We ran PET-OMat-S (machine-learned potential) on MgCdHgMnO4 [Cm] (remark: not the ground state; without LO-TO splitting) and found that its highest zone-center phonon frequency is 488 cm-1. We ran PBEsol on rhombohedral ZnCd5Te6 [R3] (remark: doubtful) and found that its mean electronic relative permittivity is 8.723 and its long-wavelength refractive index (mean over directions) is 2.954. When monoclinic InGaBAlP4 [Pm] (-3.6% uniaxial deformation along [001]) is calculated with MACE-MPA-0 (machine-learned potential), the lowest optical phonon at the zone centre (negative if imaginary) is 67.97 cm⁻¹. When rhombohedral Ga2NP [R3m] ([1-100] axis strained by +2%, remaining dimensions unchanged) is calculated with WC, the density of states within about 0.2 eV of the Fermi level is 0.076 states/eV per atom. We ran CHGNet 0.3.0 (machine-learned potential) on AgAlSe2 [P3m1] (+1.5% uniaxial strain along [1-100], other dimensions held) (remark: doubtful: this method may have relaxed the cell to another structure than the given one; without LO-TO splitting) and found that its highest zone-center phonon frequency is 311 cm-1. When rhombohedral Cs2H6GeO6 [R-3] is calculated with r2SCAN0, the computed band gap is 6.98 eV. When rocksaline MgMoN2 (under biaxial strain of -1.5% in the (10-10) plane) is calculated with AM05, the computed band gap is 0.68 eV. We ran WC on tetragonal Cd6SeTe5 [P-4m2] and found that its hole mass (harmonic mean over directions) is 0.145 m_e. We ran HISS on TaNiP [P-6m2] and found that its density of states within about 0.2 eV of the Fermi level is 0.135 states/eV per atom. We ran LDA on cubic HfIrBi [F-43m] (constrained to the HfCoBi lattice) and found that its computed smallest direct gap is 0.980 eV. We ran PBEsol on Cu3Au-type MnPt3 and found that its density of states within about 0.2 eV of the Fermi level is 0.812 states/eV per atom, its mean Fermi velocity is 4.068 10⁵ m/s, its spin polarisation near the Fermi level is 29.26 % and its largest spin moment on one atom is 3.686 μB. Experimentally, it has an ordered moment of 3.6 μB (for Mn, 77 K, neutron diffraction with magnetization). We ran r2SCAN on orthorhombic Ta2NbWMo2 [Cmmm] and found that its density is 13.77 g/cm³, its mean distance to the nearest neighbour is 2.782 Å, its lattice constant a is 4.556 Å, its lattice constant b is 13.66 Å, its lattice constant c is 3.219 Å and its mean distance from the Mo site to its 14 nearest neighbours is 2.973 Å. When hexagonal W4GaGeC2 [P-6m2] is calculated with PBEsol, the bulk modulus is 240 GPa. We ran r2SCAN on tetragonal Ca4BaTe5 [I4/mmm] and found that its hole mass (harmonic mean over directions) is 0.372 m_e. We ran PBEsol on monoclinic CaHfSi2O7 [C2] and found that its lowest optical phonon at the zone centre (negative if imaginary) is 74.16 cm⁻¹, its mean electronic relative permittivity is 3.336 and its long-wavelength refractive index (mean over directions) is 1.826. When tetragonal Ba2CoAuN [P4/mmm] is calculated with r2SCAN, the volume is 23.4 Å³/atom. We ran rVV10 on monoclinic InGaSb2Se2Te4 [Pm] and found that its volume is 30.3 Å³/atom. When cubic TaNb3Co4Ge4 [P-43m] is calculated with LDA, the mean electronic relative permittivity is 21.59, the long-wavelength refractive index (mean over directions) is 4.646 and the birefringence (extraordinary less ordinary index) is 0.000. We ran vdW-DF-cx on tetragonal Sc6In4AlGa [I4/mmm] and found that its formation energy is -0.51 eV/atom. We ran HSE06 on orthorhombic Be3SO2 [Cmc2_1] and found that its density is 2.821 g/cm³, its mean distance to the nearest neighbour is 1.746 Å, its lattice constant a is 8.947 Å, its lattice constant b is 5.046 Å, its lattice constant c is 4.750 Å and its mean distance from O to its 4 nearest neighbours is 1.691 Å. When cubic IrRhZnAl [F-43m] (under biaxial strain of -1.6% in the (110) plane) is calculated with LDA (VWN), the computed band gap is 0.00 eV. When NiAs-type MgSe is calculated with LDA (remark: without LO-TO splitting), the highest zone-center phonon frequency is 376 cm-1. When orthorhombic TaW3Ag2 [Cmmm] is calculated with LDA (remark: doubtful: it includes the strain energy of another functional's geometry), the formation energy is 0.32 eV/atom. We ran MACE-MPA-0 (machine-learned potential) on y-Y2Si2O7 and found that its volume is 13.3 Å³/atom. As measured, it has a volume of 12.79 Å³/atom (diffraction). We ran HSE06 on rhombohedral BiInSe2 [R3m] and found that its computed band gap is 0.80 eV. We ran MS-PBEl on tetragonal MgNi2In [P4/mmm] and found that its computed band gap is 0.00 eV. We ran r2SCAN on cubic CuGaSn [F-43m] (remark: without LO-TO splitting) and found that its highest zone-center phonon frequency is 170 cm-1. We ran HSE06 on orthorhombic HfZrPd2 [Pmmm] (remark: without LO-TO splitting) and found that its highest zone-center phonon frequency is 166 cm-1. We ran BLYP on tetragonal MnFeZn4 [P4/mmm] (-0.8% uniaxial deformation along [100]) and found that its computed band gap is 0.00 eV. We ran PBEsol on trigonal Al2In3Ga3N8 [P3m1] (remark: without LO-TO splitting) and found that its highest zone-center phonon frequency is 789 cm-1. When trigonal SrMgAu2Al2 [P-3m1] is calculated with r2SCAN, the density is 7.141 g/cm³, the mean distance to the nearest neighbour is 2.785 Å, the lattice constant a is 4.459 Å, the lattice constant c is 7.560 Å and the mean distance from the Al site to its 7 nearest neighbours is 2.759 Å. We ran PET-MAD-S 1.6 (machine-learned potential) on orthorhombic AgAuCuVTe4 [P222] and found that its lowest optical phonon at the zone centre (negative if imaginary) is 36.05 cm⁻¹.